Computed values

NaCl-type ScAs by rev-vdW-DF2 → computed band gap 0.0 eV [observed: band gap = 0 eV (metallic, no gap)]
InGaO3 in Cm, -2.4% (010) biaxial strain by HSE06+D4 → computed band gap 3.2 eV [observed: unstrained InGaO3 (β-Ga2O3 type, C2/m): band gap = 3.3 eV (approximate)]
LaBC in I4mm by DFT-LDA → computed band gap 0.0 eV
InAlP2 in P3m1, +1% (11-20) biaxial strain by GW (G0W0 from PBE) → computed band gap 2.0 eV [observed: In0.5Al0.5P (zincblende random alloy, F-43m): smallest direct gap = 2.6 eV (film, low-temperature optical absorption)]
TlScS2 in P63/mmc, -1% biaxial strain in the (0001) plane by DFT (PBEsol) → computed band gap 0.7 eV [observed: unstrained TlScS2 (P63/mmc): band gap = 1.51 eV (optical)]
MnO2 in P42nm, -0.5% uniaxial strain along [110] by PBE0 → computed band gap 3.1 eV [observed: unstrained MnO2 (β): band gap = 0.26 eV (thermal gap from intrinsic conduction, intrinsic conductivity vs temperature)]
Pt5Ni3 in Cmm2, +1% biaxial strain in the (100) plane by DFT (PBE) → computed band gap 0.0 eV
Ta4NiAl11 in C222 by DFT (PBE) → computed band gap 0.0 eV
Ga2InP2As in Imm2, -2.4% strain applied along the [100] axis by PBE0@PBE → computed band gap 2.1 eV
CuFe7C2 in P4/mmm by DFT (PBE) → computed band gap 0.0 eV
Zn4TeSSe2 in P3m1, -1% biaxial strain in the (0001) plane by DFT-LDA → computed band gap 0.3 eV
AuBiCl4 in Cmmm, at 1.5 GPa by PBE+D3(BJ) → computed band gap 0.9 eV